KO3 (I4/mcm): theory against experiment

Lattice constant c
- experiment: 7.164 Å (single crystal, 248 K, single-crystal X-ray diffraction)
- calculated, PBE: 7.157 Å